HSE06+D3 gives AlInO<sub>2</sub>Cl<sub>2</sub> in Pmm2 a lowest q = 0 optical phonon frequency ν<sub>opt</sub> (minus sign if imaginary) of 76.77 cm^-1.
DD-PBE0 predicts that CsKRb<sub>2</sub>Li<sub>4</sub>Te<sub>4</sub> in I4mm ((001)-plane biaxial strain: -1.5%) has a calculated band gap of 3.67 eV.
DFT-PBEsol gives SrSi<sub>2</sub> in P4/nmm a calculated band gap of 0.00 eV. In experiments on SrSi2 (P4132), the band gap is 0.04 eV (infrared optical conductivity).
DFT-PBEsol gives Hf2GeN in P63/mmc (-1.2% biaxial strain in the (0001) plane) a mean density of states in a window of roughly ±0.2 eV centred on E<sub>F</sub> of 0.337 states/eV per atom, a strain energy of 2.914 meV atom⁻¹ and an average of the two in-plane principal stresses (tension taken as positive) of -2.802 GPa.
DFT-HSE06 predicts that Sc2InGa2N5 in I4mm has a calculated E<sub>g</sub> (direct) of 1.910 eV.
DFT (LDA) gives Al<sub>4</sub>N<sub>3</sub>P in Pmm2 a calculated band gap of 0.00 eV.
PET-MAD-S 1.6 (machine-learned potential) predicts that BaSrMoWO8 in I-4m2 has a polycrystalline shear modulus in the Voigt-Reuss-Hill approximation of 21.93 GPa, a Hill-averaged Young's modulus of 58.85 GPa, an elastic constant C<sub>11</sub> of 115.1 GPa, an elastic constant C<sub>12</sub> of 25.63 GPa, an elastic constant C<sub>13</sub> of 34.89 GPa and an elastic constant C<sub>33</sub> of 142.0 GPa.
vdW-DF predicts that SrLaAuS<sub>3</sub> in Cmcm (remark: doubtful) has an electron effective mass m* of 0.33 m0.
DFT-PBEsol predicts that MgZn3S4 in Pmm2 has a lowest q = 0 optical phonon frequency ν<sub>opt</sub> (minus sign if imaginary) of 73.09 cm^-1, a directionally averaged lattice thermal conductivity κ<sub>L</sub> at 300 K of 17.36 W m⁻¹ K⁻¹ and an orientation-averaged phonon thermal conductivity at 300 K for isotopically pure material of 18.06 W m⁻¹ K⁻¹.
DFT-HSE06 predicts that Ba2SrRe2O8 in R-3m (remark: not the ground state) has an electron effective mass m* of 0.45 m0.
HISS gives ScNbW<sub>4</sub> in F-43m a calculated band gap of 0.00 eV.
DFT-r2SCAN predicts that Ruddlesden-Popper Ba<sub>2</sub>ZrO<sub>4</sub> (uniaxially strained by -1% along [100]) (remark: without LO-TO splitting) has a highest optical phonon frequency at Γ of 543 cm^-1.